First-principles data

formula & symmetry & system & expt. & method & remark & result \\
\hline
sulvanite-type Cu$_3$TaSe$_4$ & - & +2.4% strain applied along the [111] axis & - & r2SCAN & - & static dielectric constant 7 \\
Ti$_4$MoAl$_3$ & Cm, #8 & (100)-plane biaxial strain: -3% & - & TPSS & doubtful: the average over energy may be far from the value at the Fermi level itself, and can even change the other way & average DOS within approximately ±0.2 eV of the Fermi level 0.844 states/eV per atom \\
WZrS$_4$ & P$\bar{6}$m2, #187 & (0001)-plane biaxial strain: +1.5% & - & PBE+D3(BJ) & - & atomic volume 20 Å3/atom \\
Sn3SiO8 & C2/m & - & - & PBEsol & - & mean distance d$_{avg}$ of the 6 nearest atoms from the Sn site 2.063 angstrom \\
wurtzite SiC & - & (10$\bar{1}$0)-plane biaxial strain: +2.4% & - & MEAM (force field) & - & E(ε) − E(0) 18.48 meV/atom; average in-plane stress (tensile positive) 11.46 GPa \\
K$_2$CO$_3$ & P6$_3$/mmc, #194 & - & K2CO3 (P21/c): volume = 15.66 Å³/atom (diffraction) & r2SCAN & - & atomic volume 16 Å3/atom \\
Cu$_2$TaNbO$_6$ & R3, #146 & - & - & PBE & without LO-TO splitting & highest Γ-point phonon frequency 786 cm-1 \\
Ga$_3$AlB$_2$N$_6$ & Amm2, #38 & - & - & rev-vdW-DF2 & - & unit cell dimension a 6.619 angstrom; cell length b 2.901 angstrom; unit-cell edge length c 15.76 angstrom; density ρ 3.751 g/cc; average nearest-neighbour interatomic distance 1.638 angstrom \\
hexagonal-diamond Ge & - & +1% strain applied along the [11$\bar{2}$0] axis & - & Tersoff (force field) & - & lowest zone-centre optic mode frequency (negative when imaginary) 109.7 cm-1 \\
La3Ta2N3O4 & I-4m2 & -1.5% uniaxial strain along [110] & - & r2SCAN & - & unit cell dimension a 4.028 angstrom; unit-cell edge length c 20.81 angstrom; density ρ 8.703 g/cc; average nearest-neighbour interatomic distance 2.170 angstrom; min. O–1NN distance 2.020 angstrom; d$_{max}$ from O to its first coordination shell 2.329 angstrom \\
NbMoNi$_4$Al$_2$ & P4/mmm, #123 & +4.5% shear deformation between [001] and [100] & - & PBEsol & - & average DOS within approximately ±0.2 eV of the Fermi level 0.620 states/eV per atom; E(ε) − E(0) 8.303 meV/atom; shear stress σ$_s$ 4.632 GPa \\
otavite (CdCO$_3$) & R$\bar{3}$c, #167 & (10$\bar{1}$0)-plane biaxial strain: -0.75% & unstrained CdCO3 (R-3c): volume = 11.39 Å³/atom (diffraction) & PBE & - & atomic volume 12 Å3/atom \\
TiTaAl$_6$ & Cmmm, #65 & - & - & PET-OMAD-S (machine-learned potential) & - & Hill shear modulus 87.75 GPa; Hill-averaged Young's modulus 209.1 GPa; isotropic Poisson ratio (VRH) 0.192; polycrystalline longitudinal elastic wave velocity v$_l$ 6.648 km s⁻¹; transverse wave speed c$_T$ in a polycrystalline solid 4.106 km s⁻¹; elastic Debye temperature θ$_D$ 539.8 K \\
AlSn & P$\bar{6}$m2, #187 & -3% strain applied along the [0001] axis & - & PBE & - & average DOS within approximately ±0.2 eV of the Fermi level 0.379 states/eV per atom; applied uniaxial stress (σ > 0 for tension) -3.032 GPa \\
Co$_2$P & Fm$\bar{3}$m, #225 & in the Ir$_2$P lattice & - & PBEsol & - & average DOS within approximately ±0.2 eV of the Fermi level 0.902 states/eV per atom; mean Fermi velocity ⟨v$_F$⟩ 3.263 10⁵ m/s; Hill shear modulus 52.00 GPa; Hill-averaged Young's modulus 119.0 GPa; second-order elastic constant C$_{11}$ 171.0 GPa; second-order elastic constant C$_{12}$ -2.01 GPa \\
2H delafossite CuGaO$_2$ & - & (0001)-plane biaxial strain: -1.5% & - & PBEsol+D3(BJ) & - & lowest zone-centre optic mode frequency (negative when imaginary) 47.02 cm-1 \\
Pb$_3$ZrSn$_2$O$_9$ & Pmm2, #25 & (001)-plane biaxial strain: -0.5% & - & PBEsol & - & atomic volume 14 Å3/atom \\
Li$_2$TaNbO$_6$ & R3, #146 & - & - & r2SCAN & - & hole conductivity effective mass (directional harmonic mean) 2.086 m₀ \\
NbB$_2$ & P6/mmm, #191 & in the ZrB$_2$ lattice & - & r2SCAN & - & average nearest-neighbour interatomic distance 2.069 angstrom; mean distance d$_{avg}$ of the 12 nearest atoms from the Nb site 2.549 angstrom \\
CsFeTe$_2$ & C2/c, #15 & - & - & PET-OMat-S (machine-learned potential) & - & enthalpy of formation -0.5 eV per atom \\
Cd$_3$S$_2$Te & P3m1, #156 & - & - & Stillinger-Weber (force field) & - & B$_0$ 53 GPa \\
MgSnN$_2$ & P$\bar{6}$m2, #187 & - & - & PET-OMat-S (machine-learned potential) & - & Hill shear modulus 62.22 GPa; Hill-averaged Young's modulus 161.1 GPa; second-order elastic constant C$_{11}$ 176.1 GPa; second-order elastic constant C$_{12}$ 120.8 GPa; second-order elastic constant C$_{13}$ 73.71 GPa; second-order elastic constant C$_{33}$ 297.7 GPa \\
KFeSSe & Cc, #9 & under biaxial strain of +3.6% in the (001) plane, other dimensions fixed & - & PBEsol & not the ground state & average DOS within approximately ±0.2 eV of the Fermi level 0.478 states/eV per atom; DOS spin polarization near E$_F$ 45.61 %; largest local spin magnetic moment μ$_{spin}$ 2.293 μ_B; E(ε) − E(0) 8.875 meV/atom; average in-plane stress (tensile positive) 1.446 GPa \\
BPS$_4$ & I222, #23 & (001)-plane biaxial strain: +3.6% & unstrained BPS4 (I222): volume = 22.15 Å³/atom (diffraction) & PBEsol+D3 & - & atomic volume 21 Å3/atom \\
Al6PAs2Sb3 & P3m1 & - & - & PBE0 & - & calculated E$_g$ 1.7 eV \\
Cd4S3Te & P3m1 & -3.6% biaxial strain in the (0001) plane & - & r2SCAN & - & atomic volume 27 Å3/atom \\
cubic K$_2$PtBr$_6$ & - & - & - & LDA & - & lowest zone-centre optic mode frequency (negative when imaginary) -35.56 cm-1; optical anisotropy Δn (n$_e$ − n$_o$) 0.000 \\
WGa$_2$B$_2$ & Imm2, #44 & - & - & LDA & doubtful & average DOS within approximately ±0.2 eV of the Fermi level 0.073 states/eV per atom \\
HfZr$_3$N$_4$ & Cmmm, #65 & (010)-plane biaxial strain: -0.8% & - & PBE & - & atomic volume 12 Å3/atom \\
fluorite TiO2 & Fm-3m & - & TiO2 (P42/mnm): volume = 10.41 Å³/atom (diffraction) & vdW-DF-cx & - & atomic volume 9 Å3/atom \\
Cu$_2$ScGaO$_4$ & P$\bar{3}$m1, #164 & - & - & LDA & - & enthalpy of formation -2.1 eV per atom \\
HfNbC$_2$ & P4/mmm, #123 & - & - & PET-MAD-S 1.6 (machine-learned potential) & without LO-TO splitting & highest Γ-point phonon frequency 614 cm-1 \\